[r2SCAN] Nb3Au (space group Pm-3n): volume = 17.8 Å³/atom [measured: volume = 17.66 Å³/atom (diffraction)]
[HSE06] rhombohedral yttrium bismuth oxide YBiO3 (space group R3c, rhombohedral): volume = 16.4 Å³/atom
[r²SCAN+rVV10] orthorhombic MgSbF5 (space group Cmcm, orthorhombic): volume = 13.0 Å³/atom
[HSE06+D3] rhombohedral bismuth sulfide Bi2S3 (space group R-3m, rhombohedral): volume = 24.8 Å³/atom [measured: Bi2S3 (Pnma): volume = 25.36 Å³/atom (diffraction)]
[r2SCAN] hexagonal Cu72Si23Bi (space group P-6m2, hexagonal): volume = 11.8 Å³/atom
[r²SCAN+rVV10] monoclinic thallium copper sulfide TlCu3S2 (space group C2/m, monoclinic): volume = 17.5 Å³/atom
[r2SCAN] tetragonal tungsten aluminum silicide W2AlSi3 (space group P4mm, tetragonal): volume = 13.8 Å³/atom
[r²SCAN+rVV10] orthorhombic yttrium telluride Y2Te5 (space group Cmcm, orthorhombic): volume = 29.6 Å³/atom
[r²SCAN+rVV10] kyawthuite (BiSbO4): volume = 12.9 Å³/atom [measured: volume = 12.86 Å³/atom (293 K, diffraction)]
[HSE06] rhombohedral potassium strontium niobium chloride K2SrNb6Cl18 (space group R-3, rhombohedral): volume = 25.2 Å³/atom [measured: volume = 24.00 Å³/atom (273 K, diffraction)]
[r2SCAN] tetragonal Fe-Ni-Ga compound Fe3Ni4Ga (space group I4/mmm, tetragonal): volume = 11.4 Å³/atom
[r2SCAN] Ti5MoN6 (space group P-3m1): volume = 9.6 Å³/atom
[PBEsol] orthorhombic nickel silicide Ni5Si2 (space group Cccm, orthorhombic): volume = 10.8 Å³/atom
[r²SCAN+rVV10] Cu2CdSn3S8 (space group R-3m): volume = 21.4 Å³/atom
[r²SCANh] rhombohedral indium tin selenide In4SnSe8 (space group R3m, rhombohedral): volume = 27.1 Å³/atom
[r2SCAN] tetragonal silver zinc gallium sulfide AgZn2GaS4 (space group I-42m, tetragonal): volume = 20.5 Å³/atom